Computed values

With r2SCAN, we obtain for Hf<sub>5</sub>TaVC<sub>3</sub> (P3m1) (at a pressure of 4.5 GPa) a volume of 15.6 Å³/atom.
Calculations on BaAl<sub>2</sub>ZrO<sub>6</sub> (P2<sub>1</sub>/c) (at a pressure of 10 GPa) with rigid-ion Morse (force field) yield a volume of 12.4 Å³/atom.
Calculations on Ca<sub>6</sub>AlSnO<sub>2</sub> (Fm-3m) with r2SCAN yield a volume of 22.5 Å³/atom.
Calculations on caesium uranate (Cmmm) (+2% [100] uniaxial strain) with PET-OMat-S (machine-learned potential) yield a volume of 27.7 Å³/atom.
With r2SCAN, we obtain for ZrRuSi (P2<sub>1</sub>/m) a volume of 16.1 Å³/atom. Experiment gives ZrRuSi (P-62m) a volume of 15.78 Å³/atom (diffraction).
Calculations on SrCaCu<sub>2</sub>As<sub>2</sub> (P-3m1) (-1.5% [0001] uniaxial strain) with PBEsol yield a volume of 20.2 Å³/atom.
Calculations on HfIrIn<sub>5</sub> (P4/mmm) with r2SCAN yield a volume of 21.7 Å³/atom.
Calculations on TiPdSi<sub>2</sub> (P4/mmm) (ε<sub>biax</sub> = +2% in the (001) plane) with MACE-MPA-0 (machine-learned potential) yield a volume of 14.1 Å³/atom.